Calculated properties

[LDA] wurtzite GaAs (P63mc), -2.25% uniaxial strain along [11-20]: a = 3.968 angstrom, c-axis lattice parameter = 6.564 angstrom, calculated density = 5.449 g/cm3, ⟨dNN⟩ = 2.419 angstrom, shortest As nearest-neighbour distance = 2.419 angstrom, maximum first-shell As–neighbour separation r_max = 2.444 angstrom; vs experiment: unstrained GaAs (F-43m): density 5.3165 g/cm³ (300 K); unstrained GaAs (P63mc): a = 3.989, c = 6.564 Å (powder)
[rev-vdW-DF2] WSn2S6 (P-3m1): E_f = -0.48 eV/atom
[optB88-vdW] CNbW (R3m, #160), in the WMoC lattice: computed VBM–CBM gap = 0.00 eV
[PBE] Tb2Co15Ga2C3 (R-3m): a = 8.589 angstrom, c-axis lattice parameter = 12.33 angstrom